{"formula": "CCaNZn", "sg": "P4/nmm, tetragonal", "xc": "DFT-r2SCAN", "average DOS within approximately ±0.2 eV of the Fermi level [states/eV per atom]": 0.220}
{"formula": "Al2AsInP2", "sg": "I-4m2, tetragonal", "xc": "PET-OMat-S (machine-learned potential)", "min. optical phonon freq. at Γ (imag. as negative) [cm^-1]": 79.06, "average lattice thermal conductivity at room temperature [W/mK]": 26.81, "κ_lat ⊥ c at room temperature [W/mK]": 31.55, "directionally averaged lattice thermal conductivity at room temperature without isotope scattering [W/mK]": 26.88}
{"formula": "CuS4V2", "sg": "Imm2, orthorhombic", "xc": "MACE-MPA-0 (machine-learned potential)", "V/N [Å³ per atom]": 19}
{"formula": "HfIr2Sc2", "sg": "P-3m1, trigonal", "case": "+0.75% uniaxial strain parallel to [11-20]", "xc": "HSE12s", "average DOS within approximately ±0.2 eV of the Fermi level [states/eV per atom]": 0.543, "ΔE vs. the undeformed cell [meV atom⁻¹]": 0.524, "longitudinal stress in uniaxial tension (+) or compression (−) [GPa]": 0.978}
{"formula": "sphalerite-type cadmium(II) telluride", "xc": "DFT (LDA)", "V/N [Å³ per atom]": 33, "experiment": "volume 34.01 Å³/atom (diffraction)"}
{"formula": "beta-cristobalite silicon(IV) oxide", "sg": "I-42d, tetragonal", "case": "biaxial ε∥ = +1.5%, (110) plane", "xc": "r2SCAN+D3(BJ)", "V/N [Å³ per atom]": 15, "experiment": "unstrained SiO2 (P3221): volume 12.55 Å³/atom (diffraction)"}
{"formula": "CsCl-type PdSc", "xc": "DFT-PBEsol", "bulk modulus B [GPa]": 125}
{"formula": "ordered PbGe0.5Si2.5", "sg": "P3m1, trigonal", "xc": "DFT-HSE06", "V/N [Å³ per atom]": 25}
{"formula": "H6Li3NaRb2", "sg": "C2, monoclinic", "xc": "DFT-r2SCAN", "conduction-band effective mass [m_0]": 0.54}
{"formula": "AuClIRb", "sg": "R3m, rhombohedral", "xc": "DFT-r2SCAN", "min. optical phonon freq. at Γ (imag. as negative) [cm^-1]": 47.16, "mean electronic dielectric constant ε∞": 2.425, "orientationally averaged refractive index in the long-wavelength limit": 1.557, "birefringence n∥ − n⊥ relative to the optic axis": 0.263}
{"formula": "Cu4PbSnTe6", "sg": "Cm, monoclinic", "xc": "HSEsol+SOC", "V/N [Å³ per atom]": 28}
{"formula": "LiMgNaSe2", "sg": "I-4m2, tetragonal", "xc": "DFT-HSE06", "calculated energy gap [eV]": 2.8}
{"formula": "CaSe4Zn3", "sg": "P-43m, cubic", "xc": "PET-MAD-S 1.6 (machine-learned potential)", "heat of formation [eV atom⁻¹]": -1.1}
{"formula": "GeO6SSr", "sg": "P312, trigonal", "xc": "SevenNet-l3i5 (machine-learned potential)", "V/N [Å³ per atom]": 12}
{"formula": "AgBGeO4", "sg": "I-4, tetragonal", "xc": "DFT-HSE06", "calculated energy gap [eV]": 3.7}
{"formula": "GeN2OSi", "sg": "P1, triclinic", "xc": "DFT (LDA)", "remark": "doubtful: it includes the strain energy of another functional's geometry", "heat of formation [eV atom⁻¹]": -1.3}
{"formula": "CdCsLiS2", "sg": "I-4m2, tetragonal", "xc": "DFT-PBEsol", "heat of formation [eV atom⁻¹]": -1.1}
{"formula": "chalcopyrite zinc germanium diphosphide", "xc": "DFT-HSE06", "V/N [Å³ per atom]": 20, "experiment": "volume 20.05 Å³/atom (diffraction)"}
{"formula": "AsSeBr", "sg": "P21/m", "case": "on the lattice of AsSeCl", "xc": "CAM-B3LYP", "calculated smallest direct gap [eV]": 3.774}
{"formula": "MoO6Sr3", "sg": "C2/m, monoclinic", "case": "with the lattice vectors of Ba3MoO6", "xc": "DFT-HSE06", "average nearest-neighbour interatomic distance [angstrom]": 2.128, "mean distance between the Sr site and its first-shell neighbors [angstrom]": 2.627}
{"formula": "CrCo3Ni", "sg": "Cm", "xc": "PET-OMat-S (machine-learned potential)", "bulk modulus B [GPa]": 150}
{"formula": "Cl2HTl", "sg": "R-3m, rhombohedral", "xc": "DFT (LDA)", "harmonic average of the effective mass of holes over crystal directions [m_0]": 2.362, "stiffness matrix element C11 [GPa]": 18.56, "stiffness matrix element C12 [GPa]": 17.61, "stiffness matrix element C13 [GPa]": 20.04, "stiffness matrix element C33 [GPa]": 29.71}
{"formula": "IrMoSi", "sg": "Imma, orthorhombic", "case": "with the lattice vectors of MoIrAl", "xc": "DFT-PBEsol", "average DOS within approximately ±0.2 eV of the Fermi level [states/eV per atom]": 0.562, "unscreened plasma energy averaged over polarisation directions [eV]": 4.529, "direction-averaged resistivity scaling figure of merit (ρ0λ) [10⁻¹⁶ Ω m²]": 11.58}
{"formula": "Ti4SnGeAs2Te4", "sg": "I-42m", "case": "at 1.5 GPa", "xc": "r2SCAN+D3(BJ)", "average DOS within approximately ±0.4 eV of the Fermi level [states/eV per atom]": 0.480}